First-principles data

HfMoN2 (P-6m2), -0.75% biaxial strain in the (10-10) plane | DFT (LDA) | theoretical band gap Eg: 0.00 eV
Sc3UCo6Ge2 (P3m1, #156), (0001)-plane biaxial strain: +3% | PET-OMat-S (machine-learned potential) | strain energy per atom: 18.30 meV atom⁻¹ | average in-plane stress (tensile positive): 6.578 GPa
Pb2Ge3C (Cm, #8) | PET-OMAD-S (machine-learned potential) | V/N: 23.8 A^3/atom
Cs3AlF6 (caesium hexafluoroaluminate) (I4/mmm, #139) | hybrid DFT (HSE06) | enthalpy of formation: -3.21 eV atom⁻¹
wadsleyite (Mg2SiO4) (Imma), +3.6% biaxial strain in the (001) plane | DFT (r2SCAN) | CBM effective mass: 0.39 mₑ
Pd2GeSi (Pmc2_1, #26) | MACE-MPA-0 (machine-learned potential) | lowest zone-center optical phonon frequency (negative if imaginary): 78.52 cm^-1
C46H44N6S2 (P-1, #2) | rVV10 (remark: doubtful) | reciprocal of the direction-averaged inverse hole effective mass: 0.831 mₑ
CdZrO3 (cadmium zirconate) (Pnma, #62), at p = 20 GPa | vdW-DF2 | theoretical smallest valence-to-conduction band gap at the same k-point: 2.885 eV
rock salt barium monosulfide (Fm-3m, #225) | MACE-MPA-0 (machine-learned potential) | V/N: 33.8 A^3/atom; vs observed: volume = 32.58 Å³/atom (diffraction)
Pr2O3 (P-3m1) | DFT-PBEsol | lattice parameter along the a axis: 3.780 Å | length of lattice vector c: 5.858 Å | calculated density: 7.554 g/cm^3 | average nearest-neighbor distance: 2.342 Å | shortest bond length from O to its first coordination sphere: 2.277 Å | maximum first-shell O–neighbour separation r_max: 2.604 Å; vs observed: a = 3.85, c = 6 Å (powder X-ray diffraction), density = 7.07 g/cm³ (hexagonal)
Rb2CuCrCl6 (P-3m1, #164), magnetic configuration: parallel | mBEEF | largest local magnetic moment (spin contribution): 2.985 μB
Cd5ZnS3Se3 (P3m1, #156), -2.25% biaxial strain in (10-10), no Poisson relaxation | Stillinger-Weber (force field) | strain energy per atom: 12.16 meV atom⁻¹ | average in-plane stress (tensile positive): -3.551 GPa
Y2FeC2 (C2/m, #12) | PET-OMat-S (machine-learned potential) | Hill shear modulus: 48.93 GPa | VRH Young's modulus: 126.9 GPa | polycrystalline Poisson's ratio ν (Hill average): 0.296 | polycrystalline longitudinal sound velocity: 5.551 km s⁻¹ | polycrystalline shear wave velocity: 2.986 km s⁻¹ | Debye temperature from elastic wave velocities: 397.3 K
COS (R3m), +2% biaxial strain in the (10-10) plane | TASK (remark: doubtful) | reciprocal of the direction-averaged inverse hole effective mass: 5.154 mₑ
Ti2P2O9 (P21/c), -0.8% uniaxial strain along [010] | DFT (r2SCAN) | V/N: 15.0 A^3/atom; vs observed: unstrained Ti2P2O9 (P-1): volume = 14.88 Å³/atom (diffraction)
RhFe7 (Fm-3m) | r²SCAN+rVV10 | average DOS within approximately ±0.2 eV of the Fermi level: 0.794 states/eV per atom | spin polarisation near the Fermi level: -63.75 % | largest local magnetic moment (spin contribution): 3.005 μB
AuPO2 (Pm, #6) | HSE06+D3(BJ) | theoretical band gap Eg: 0.90 eV
BaTiSn2O6 (P4mm, #99) | hybrid DFT (HSE06) | theoretical smallest valence-to-conduction band gap at the same k-point: 3.298 eV
Sc2CS (P-4m2, #115) | DFT-PBEsol (remark: without LO-TO splitting) | top zone-centre optical mode: 555 cm^-1
Co5Fe3 (Pmmm, #47) | DFT-PBEsol | V/N: 10.8 A^3/atom
Sr3Sb2O8 (R-3m, #166) | PBE0 | theoretical smallest valence-to-conduction band gap at the same k-point: 5.236 eV
Ti3Co5 (Cmmm, #65), uniaxial strain ε = +0.5% along [001] | MEAM (force field) | strain energy per atom: 0.068 meV atom⁻¹ | σ (uniaxial, tension positive): 0.371 GPa
Co7Au2 (P-31m, #162) | DFT-PBEsol | enthalpy of formation: 0.18 eV atom⁻¹
MgPb4SSe4 (I4/m, #87), (001)-plane biaxial strain: +0.5% | hybrid DFT (HSE06) | V/N: 27.5 A^3/atom